Computed values

r2SCAN+U gives CoGeB2O6 (space group R-3, #148) (at 300 K) a frequency below which heat is carried (50%) of 113 cm-1 and a frequency below which heat is carried (90%) of 238 cm-1.
DFT-r2SCAN gives Ru2Th (space group Fd-3m, #227) a mean on site force constant (Th) of 104 N/m and a mean on site force constant (Ru) of 106 N/m.
r2SCAN+SOC predicts that mobile holes (h⁺) in Ba2Si3O8 (space group P21/c, #14) (remark: The holes are so heavy that they may hop rather than move in bands, which the calculation assumes) has a highest power factor over relaxation time (300 K) of 0.90 ×10¹⁰ W/(m K² s), a highest power factor over relaxation time (600 K) of 1.2 ×10¹⁰ W/(m K² s) and a highest power factor over relaxation time (900 K) of 1.4 ×10¹⁰ W/(m K² s).
DFT-r2SCAN gives Ta3Ge (space group P42/n) (at 300 K) (remark: metallic, and in good metals electrons carry most of the heat; the lattice part leaves out scattering by electrons, so may be too high) a lattice thermal conductivity of 7.1 W/(m K), an isotopically pure lattice thermal conductivity of 7.1 W/(m K), a lattice thermal conductivity in 100 nm grains of 4.0 W/(m K), a lattice thermal diffusivity of 3.1 mm²/s, an isochoric heat capacity of 2.27 MJ/(m³ K) and a heat capacity weighted anharmonic linewidth percent of frequency of 0.52.
DFT-r2SCAN predicts that Pt2PdCaO6 (space group Cmmm, #65) has a rms displacement at 298 K (Ca, a) of 0.095 Å, a rms displacement at 298 K (Ca, b) of 0.074 Å, a rms displacement at 298 K (Ca, c) of 0.068 Å, a rms displacement at 298 K (Pd, a) of 0.055 Å, a rms displacement at 298 K (Pd, b) of 0.054 Å and a rms displacement at 298 K (Pd, c) of 0.064 Å.
r2SCAN+SOC gives PtFeTi2Sb2 (space group I-42d, #122) (remark: The undoped crystal's own electrons and holes change the coefficient by 10 μV/K or more up to 10¹⁹ per cm³ at 900 K, and the second set's often at heavier doping and lower temperature too. Those values hang on the gap, and on giving electrons and holes the same relaxation time. HSE06 gives these bands a gap of 1.55 eV) a undoped Seebeck coefficient with scattering by density of states (600 K) of -609 μV/K and a undoped Seebeck coefficient with scattering by density of states (900 K) of -347 μV/K.
Experiment gives In2Te3 (F-43m) a volume of 35.18 Å³/atom (diffraction). r2SCAN+rVV10 gives In2Te3 (space group Imm2, #44) a volume of 36.0 Å³/atom.
HSE06+SOC gives mobile holes (h⁺) in Al2Ca4Si2O11 (space group C2, #5) a highest power factor over relaxation time (300 K) of 42 ×10¹⁰ W/(m K² s), a highest power factor over relaxation time (600 K) of 57 ×10¹⁰ W/(m K² s) and a highest power factor over relaxation time (900 K) of 62 ×10¹⁰ W/(m K² s).